Calculated properties

r2SCAN predicts that Cs4HF3 [Pm-3m] has a lattice constant a of 6.066 Å.

r2SCAN gives the $\mathrm{As_{Se}}$ defect (site 2 of 3) in trigonal Cs$_{2}$La$_{2}$SSe$_{3}$ [P3m1] (x_As = 16.7%) a lattice constant a of 4.425 Å, a lattice constant c of 16.79 Å, a mean distance from the doped site to its 3 nearest neighbours of 3.111 Å and a change in volume per atom of 0.361 %.

r2SCAN predicts that tetragonal Ti$_{2}$Mn$_{2}$Rh$_{2}$GaAl [P$\bar{4}$m2] (remark: doubtful) has a lattice constant a of 4.263 Å and a lattice constant c of 5.942 Å.

r2SCAN gives Ca substituting for Sr (3-fold site) in Sr5As3 [P63/mcm] (1 in 20) a lattice constant a of 8.986 Å, a lattice constant c of 7.287 Å, a mean distance from the doped site to its 3 nearest neighbours of 3.038 Å and a change in volume per atom of -0.743 %.

PBEsol predicts that a (100)-oriented film of FeRh$_{2}$Ge (~8 Å thick, indexed on the ordered crystal's axes) has a lattice constant a of 3.951 Å, a lattice constant b of 6.748 Å, a mean distance to the nearest neighbour of 2.553 Å and a height between the outermost atoms of 6.056 Å.

PBEsol gives the $\mathrm{Lu_{Sr}}$ defect in cubic double perovskite Sr$_{2}$AlNbO$_{6}$ (substituted fraction x = 1/8) a lattice constant a of 7.747 Å, a mean distance from the doped site to its 12 nearest neighbours of 2.689 Å and a change in volume per atom of -0.686 %.

r2SCAN predicts that the $\mathrm{Pd_{Pt}}$ defect in trigonal HfPtGe [P31m] (substituted fraction x = 1/9) has a lattice constant a of 6.733 Å, a lattice constant c of 3.884 Å, a mean distance from the doped site to its 12 nearest neighbours of 2.893 Å and a change in volume per atom of -0.051 %.

PBEsol predicts that Pt substituting for Pd in a sheet of PdSnSe4 (1 in 6) has a lattice constant a of 3.751 Å, a lattice constant b of 6.453 Å, a height between the outermost atoms of 3.035 Å, a mean distance from the doped site to its 6 nearest neighbours of 2.505 Å and a change in area per atom of 0.154 %.

In experiments on Li14P2N6O3 (P-3), a = 5.688, c = 8.085 Å (powder X-ray diffraction). r2SCAN gives trigonal Li$_{14}$P$_{2}$N$_{6}$O$_{3}$ [P$\bar{3}$] a lattice constant a of 5.622 Å and a lattice constant c of 7.948 Å.

HSE06 predicts that vanadium incorporated on the Ge sublattice in monoclinic CaMnGe$_{2}$O$_{7}$ [C2] (substituted fraction x = 1/6) has a lattice constant a of 6.787 Å, a lattice constant b of 8.471 Å, a lattice constant c of 4.731 Å, a mean distance from the doped site to its 4 nearest neighbours of 1.698 Å and a change in volume per atom of 3.236 %.

r2SCAN predicts that chalcopyrite CuBSe2 [I-42d] has a lattice constant a of 5.289 Å, a lattice constant c of 9.670 Å, a density of 5.703 g/cm³, a mean distance to the nearest neighbour of 2.163 Å and a mean distance from Cu to its 4 nearest neighbours of 2.381 Å.

r2SCAN predicts that the $\mathrm{Na_{Sr}}$ defect (13-fold site) in monoclinic Ba$_{5}$Sr$_{5}$Mg$_{2}$ [C2/m] (substituted fraction x = 1/15) has a lattice constant a of 18.41 Å, a lattice constant b of 6.269 Å, a lattice constant c of 12.63 Å, a mean distance from the doped site to its 13 nearest neighbours of 4.251 Å and a change in volume per atom of -0.490 %.

r2SCAN gives the $\mathrm{P_{N}}$ defect (site 4 of 4) in monoclinic In$_{3}$AlN$_{4}$ [Pc] (substituted fraction x = 1/16) a lattice constant a of 5.601 Å, a lattice constant b of 6.975 Å, a lattice constant c of 5.974 Å, a mean distance from the doped site to its 4 nearest neighbours of 2.417 Å and a change in volume per atom of 3.319 %.

r2SCAN predicts that monoclinic SiSn [Pm] has a lattice constant a of 7.363 Å, a lattice constant b of 4.239 Å and a lattice constant c of 10.41 Å.

PBEsol predicts that rhombohedral MgCdSeTe [R3m] has a lattice constant a of 4.410 Å, a lattice constant c of 21.54 Å, a density of 4.713 g/cm³, a mean distance to the nearest neighbour of 2.667 Å and a mean distance from Cd to its 4 nearest neighbours of 2.736 Å.

HSE06 predicts that Br substituting for I in BeAg2I4 [I-42m] (25% Br) has a lattice constant a of 6.558 Å, a lattice constant c of 11.42 Å, a mean distance from the doped site to its nearest neighbour of 2.159 Å and a change in volume per atom of -3.568 %.

r2SCAN predicts that the $\mathrm{Nb_{Ti}}$ defect in rhombohedral Ta$_{3}$Ti$_{2}$C$_{5}$ [R$\bar{3}$m] (x_Nb = 16.7%) has a lattice constant a of 3.131 Å, a lattice constant c of 38.23 Å, a mean distance from the doped site to its 6 nearest neighbours of 2.220 Å and a change in volume per atom of 0.651 %.

In the lab, V2CSn (P63/mmc) shows a = 2.979, c = 13.444 Å. r2SCAN predicts that V$_{2}$CSn MAX phase [P6$_{3}$/mmc] has a lattice constant a of 3.116 Å, a lattice constant c of 12.83 Å, a density of 7.157 g/cm³, a mean distance to the nearest neighbour of 2.251 Å and a shortest distance between two atoms of 2.044 Å.

PBEsol predicts that tetragonal HfCo$_{4}$As$_{2}$ [P4$_{2}$/mnm] has a lattice constant a of 6.955 Å, a lattice constant c of 3.646 Å, a density of 10.62 g/cm³, a mean distance to the nearest neighbour of 2.367 Å and a shortest distance between two atoms of 2.302 Å.

Measurements on TaCo2Al (Fm-3m) find a = 5.927 Å (L2_1 (Heusler)). PBEsol predicts that cubic TaCo$_{2}$Al [Fm$\bar{3}$m] has a lattice constant a of 5.889 Å.

r2SCAN predicts that RbBe4As3 [P4/mmm] has a lattice constant a of 3.782 Å and a lattice constant c of 10.07 Å.

HSE06 predicts that the $\mathrm{S_{O}}$ defect (3-fold site) in orthorhombic Mg$_{2}$WO$_{5}$ [Cmcm] (substituted fraction x = 1/30) has a lattice constant a of 3.768 Å, a lattice constant b of 10.27 Å, a lattice constant c of 10.12 Å, a mean distance from the doped site to its 3 nearest neighbours of 2.365 Å and a change in volume per atom of 2.154 %.

r2SCAN gives the $\mathrm{Zr_{Lu}}$ defect in trigonal LuCuIn [P31m] (substituted fraction x = 1/9) a lattice constant a of 7.383 Å, a lattice constant c of 3.739 Å, a mean distance from the doped site to its 11 nearest neighbours of 3.024 Å and a change in volume per atom of -0.926 %.

r2SCAN gives tetragonal MnFeCo$_{2}$ [P4/mmm] a lattice constant a of 4.023 Å and a lattice constant c of 2.837 Å.

r2SCAN predicts that the $\mathrm{Bi_{Mg}}$ defect in AlB2-type MgB$_{2}$ (x_Bi = 12.5%) has a lattice constant a of 3.101 Å, a lattice constant c of 3.618 Å, a mean distance from the doped site to its 12 nearest neighbours of 2.630 Å and a change in volume per atom of 5.208 %.

As measured, AgAlTe2 (I-42d) has a = 6.309, c = 11.85 Å (chalcopyrite, 298 K). HSE06 gives chalcopyrite AgAlTe$_{2}$ a lattice constant a of 6.387 Å and a lattice constant c of 12.09 Å.

r2SCAN gives the $\mathrm{N_{C}}$ defect (next to 4 Ta and 2 W) in tetragonal Ta$_{2}$W$_{3}$TiC$_{6}$ [P4mm] (substituted fraction x = 1/24) a lattice constant a of 3.101 Å, a lattice constant c of 13.20 Å, a mean distance from the doped site to its 6 nearest neighbours of 2.303 Å and a change in volume per atom of 0.039 %.

PBEsol gives cubic NpS [Pm$\bar{3}$m] a lattice constant a of 3.337 Å.

r2SCAN predicts that Cu substituting for Ni in CaNi2O5 [Cmcm] (25% Cu) (remark: not the ground state) has a lattice constant a of 3.819 Å, a lattice constant b of 12.02 Å, a lattice constant c of 10.55 Å, a mean distance from the doped site to its 5 nearest neighbours of 1.992 Å and a change in volume per atom of 3.084 %.

r2SCAN predicts that Si substituting for C in HfZr2CN2 [I4/mmm] (1 in 5) has a lattice constant a of 3.287 Å, a lattice constant c of 14.02 Å, a mean distance from the doped site to its 6 nearest neighbours of 2.456 Å and a change in volume per atom of 3.283 %.

PBEsol predicts that the $\mathrm{Cl_{Se}}$ defect (next to 3 Cr and 1 Cu) in tetragonal SnCuCr$_{4}$Se$_{8}$ [I$\bar{4}$m2] (substituted fraction x = 1/16) has a lattice constant a of 7.490 Å, a lattice constant c of 10.60 Å, a mean distance from the doped site to its 4 nearest neighbours of 2.646 Å and a change in volume per atom of 1.609 %.

r2SCAN gives Cd substituting for Bi in Cu4Sn3Bi [Pmm2] (1 in 4) a lattice constant a of 4.182 Å, a lattice constant b of 5.041 Å, a lattice constant c of 7.238 Å, a mean distance from the doped site to its 6 nearest neighbours of 2.738 Å and a change in volume per atom of -1.396 %.